Simulation summary

[PBEsol] Nb5Se4 (I4/m), neutral Nb interstitial, 27-atom cell: near-Fermi-level density of states (DOS, window half-width ≈ 0.4 eV) = 0.566 states/eV per atom
[r2SCAN+rVV10] rhombohedral PtNiCuAl3 (R3m), Fe_Ni center, 1 of 4 replaced: substitution energy E_sub = 0.24 eV
[vdW-DF] Na2ClBr (R-3m), neutral Cl vacancy, 28-atom cell: total magnetic moment per cell = 1 μB, largest single-site spin moment (m_max) = 0.134 μB
[PBE] YSc4N5 (C2/m): unit-cell parameter a = 10.79 angstrom, unit-cell parameter b = 3.253 angstrom, c-axis lattice parameter = 7.981 angstrom, ρ = 4.613 g/cc, average nearest-neighbour interatomic distance = 2.240 angstrom, β (conventional cell) = 119.5 deg
[MACE-MPA-0 (machine-learned potential)] monoclinic ZnSiO3 (C2/m) (remark: doubtful: it relaxed to a cell whose proportions differ from the given one's by over 8%): cell volume per atom = 13.9 Å^3/atom [expt.: ZnSiO3 (C2/c): volume = 11.05 Å³/atom (diffraction)]
[optB88-vdW] trigonal ordered WS0.25Se1.75 (P3m1), neutral V_Se center (site 6 of 7), supercell size: 36 atoms, reference: pure elements (remark: doubtful: it includes the strain energy of another functional's geometry): formation enthalpy = 2.73 eV
[PBEsol] monoclinic Ta2Nb2As4SbP3 (Cm): ρ = 8.393 g/cc, average nearest-neighbour interatomic distance = 2.569 angstrom, unit-cell parameter a = 9.270 angstrom, unit-cell parameter b = 3.349 angstrom, c-axis lattice parameter = 13.65 angstrom, β (conventional cell) = 97.51 deg
[SevenNet-0 (machine-learned potential)] RbF (Fm-3m), (001) surface, 5.5 Å film: γ_surf = 0.14 J m-2
[r2SCAN+D3(BJ)-ATM] In2Ga2AlAs5 (R3m), neutral Al-on-As antisite (next to 1 Al and 3 In), 40-atom cell (remark: doubtful): total magnetic moment per cell = 0.222 μB, largest single-site spin moment (m_max) = 0.022 μB
[PBEsol] alpha-PbO2-type GeO2 (Pbcn), neutral V_O center, 24-atom simulation cell: average outward displacement of the defect's nearest neighbors = -0.058 angstrom, maximum host-atom displacement = 0.385 angstrom
[PBEsol] cubic ordered Zn0.25Cd0.75O (Pm-3m): formation enthalpy = -1.07 eV atom⁻¹
[PBE] trigonal Au5CoSn6 (P-3m1), neutral Co_i center, 36-atom simulation cell: near-Fermi-level density of states (DOS, window half-width ≈ 0.4 eV) = 0.472 states/eV per atom
[LDA] orthorhombic Ta2O5 (Cmmm): computed largest energy gap near the Fermi level = 1.938 eV, computed gap between the highest occupied and lowest unoccupied levels = 1.938 eV [expt.: Ta2O5 (phase not stated): band gap = 3.9 eV]
[SevenNet-l3i5 (machine-learned potential)] trigonal ordered Ge0.75Si0.25 (P3m1), Al_Si center (site 1 of 2), 1 of 8 replaced: substitution energy E_sub = 0.06 eV
[PBE+D3(BJ)] β-InSe (P63/mmc), sheet, 3 layers: average nearest-neighbour interatomic distance = 2.655 angstrom, thickness d from the bottommost to the topmost atom = 22.11 angstrom, mean interlayer d-spacing = 8.370 angstrom
[rev-vdW-DF2] rhombohedral SnHfO3 (R-3): directional harmonic mean hole mass ⟨1/m_h*⟩⁻¹ = 0.578 m0